Computed values

With GGA-PBEsol, we obtain for TiFe2Co5 (100) [I4/mmm, tetragonal] (3.9 Å slab) (remark: doubtful) a vacuum work function of 4.6 eV.

Calculations on a substitutional Sr impurity at the K site in KNaHgTe2 [I-4m2, tetragonal] (1/9 substitution) with HSE yield a computed largest energy gap near the Fermi level of 0.648 eV and a computed energy separation between the highest filled and lowest empty states of 0.000 eV.

Calculations on ordered CdSe0.5Te0.5 (100) [P4/nmm, tetragonal] (6.2 Å slab) with GGA-PBEsol yield a vacuum work function of 4.9 eV.

Calculations on YMn2PN [Cmcm, orthorhombic] with HSE12s yield a magnetization M of 1.5 μ_B/atom.

Calculations on a substitutional Nb impurity at the Sn site in Ca2SnO4 [Pbam, orthorhombic] (1/4 substitution) with MVS yield a total magnetic moment per cell of 0.997 μ_B and a maximum spin magnetic moment on a single atom of 0.723 μ_B.

Calculations on a neutral native Cu interstitial in Ca2Pt7CuP3 [I-4m2, tetragonal] (relative to the pure elements, supercell of 26 atoms) with r²SCAN yield a formation energy E_f of 0.7 eV.

With r²SCAN, we obtain for a substitutional Mo impurity at the vanadium site in Bi4V2O11 [P-1, triclinic] (1/4 substitution) a unit cell dimension a of 5.648 Å, a b-axis length of 5.634 Å, a unit-cell edge length c of 8.290 Å, an average bond length at the dopant site (4 nearest neighbors) of 1.827 Å and a relative change in volume per atom of 0.357 %.

Calculations on Mn5FeCo6 (010) [Cmmm, orthorhombic] (6.0 Å slab) with PBEsol+DMFT yield a largest long-lived d-shell local moment in the paramagnetic state of 3.656 μ_B and a largest instantaneous d-shell magnetic moment of 3.789 μ_B.

Calculations on Al3B5N5P3 [Cm, monoclinic] with HSEsol yield a computed minimum direct band gap of 2.833 eV and a directionally averaged hole effective mass (harmonic mean) of 0.466 m_0.

Calculations on the (001) surface of Ti2TaSi6 [C222] (19.6 Å film) with HSE03 yield a computed bandgap of 0.0 eV.

With r²SCAN, we obtain for a neutral Pd-site vacancy (next to 1 Ge and 11 Pd) in Pd8Ge [I4/mmm, tetragonal] (27-atom cell, Pd-rich growth conditions) a formation energy E_f of 1.3 eV.

Calculations on a neutral Zn-site vacancy (site 2 of 3) in Zr4NbZn5 [P4/mmm, tetragonal] (calculated in a cell of 40 atoms) with GGA-PBEsol yield a D(E) averaged from about 0.4 eV below to about 0.4 eV above E_F of 0.650 states/eV per atom.

With GGA-PBEsol, we obtain for SrAgCu2Sb2 [P-3m1, trigonal] (remark: without LO-TO splitting) a highest-frequency Γ mode without LO–TO splitting of 176 cm⁻¹.

Calculations on a substitutional Cd impurity at the In site in InAsS4 [I-4, tetragonal] (1/5 substitution) with vdW-DF-C09 (remark: doubtful: the moment doesn't fit the electron count, so bands are partly filled on this k-mesh) yield a total magnetic moment per cell of 0.620 μ_B and a maximum spin magnetic moment on a single atom of 0.078 μ_B.

Calculations on Pd2AsTe (11-20) [P-6m2, hexagonal] (9.9 Å slab) with HSEsol (remark: doubtful) yield a D(E) averaged from about 0.2 eV below to about 0.2 eV above E_F of 0.352 states/eV per atom.

With SevenNet-0 (machine-learned potential), we obtain for Sc3IrRhSn [I4/mmm, tetragonal] a B_0 of 117 GPa.

Measurements on Hf2Rh (Fd-3m) find a formation enthalpy of -201 kJ/mol (give or take 0.016). Calculations on Hf2Rh [Fd-3m, cubic] with rVV10 (remark: doubtful: it includes the strain energy of another functional's geometry) yield a formation enthalpy of -0.6 eV atom⁻¹.

With GGA-PBEsol, we obtain for a substitutional Ru impurity at the Os site in NdOs4P12 [Im-3, cubic] (1/8 substitution) a D(E) averaged from about 0.4 eV below to about 0.4 eV above E_F of 0.667 states/eV per atom, a degree of spin polarisation around E_F of 39.25 %, a total magnetic moment per cell of 6.306 μ_B and a maximum spin magnetic moment on a single atom of 3.156 μ_B.

With r²SCAN, we obtain for a neutral Sc antisite on the Sn site (5-fold site) in Ba2ScPd4Sn3 [P-4m2, tetragonal] (calculated in a cell of 30 atoms) a D(E) averaged from about 0.4 eV below to about 0.4 eV above E_F of 0.603 states/eV per atom.

Calculations on Y2PtSi (010) [Amm2, orthorhombic] (7.9 Å slab) with r2SCAN+SOC yield a D(E) averaged from about 0.2 eV below to about 0.2 eV above E_F of 0.793 states/eV per atom.

With GGA-PBEsol, we obtain for CoPTe (001) [P213, cubic] (5.8 Å slab) a surface energy γ of 1.0 J/m2.

With DFT-LDA, we obtain for Mo4GaGeC2 (11-20) [P-6m2, hexagonal] (6.2 Å slab) a vacuum work function of 4.5 eV.

Calculations on a substitutional Mn impurity at the vanadium site in VCr3 [P4/mmm, tetragonal] (1/8 substitution) with r²SCAN yield a ΔE_sub of 0.5 eV.

With HSE, we obtain for LuWO4 [C2/c, monoclinic] a D(E) averaged from about 0.4 eV below to about 0.4 eV above E_F of 0.192 states/eV per atom.

Calculations on La5Ag4 [C2/m, monoclinic] with GGA-PBEsol yield a lowest Γ-point phonon frequency excluding acoustic modes (imaginary reported as negative) of 32.15 cm⁻¹.

With GGA-PBEsol, we obtain for the (110) surface of Fe5Pt2PdNi2 [P4/mmm] (5.6 Å film) (remark: doubtful) a degree of spin polarisation around E_F of -59.66 %.

With SevenNet-0 (machine-learned potential), we obtain for RbScHgF6 [P312] a B_0 of 24 GPa.

With r2SCAN+D3(BJ), we obtain for a 2D form of SnS2 [R-3m, rhombohedral] (1 layer thick) a directionally averaged hole effective mass (harmonic mean) of 0.465 m_0.

With HLE16, we obtain for BiInO3 (010) [Pna21, orthorhombic] (11.3 Å slab) an electron affinity χ of 3.7 eV.

With GGA-PBEsol, we obtain for the (100) surface of Ta2Mo9 [P-1] (15.5 Å film) a surface energy γ of 3.6 J/m2.

Calculations on a 2D form of ZrTeS4 [P2/m, monoclinic] (1 layer thick) with rVV10 yield a formation enthalpy of -0.8 eV atom⁻¹.

With SOGGA, we obtain for a (0001) film of Ni2Sn3 (about 11 Å thick, with Pd for the outermost Ni) a D(E) averaged from about 0.2 eV below to about 0.2 eV above E_F of 0.539 states/eV per atom.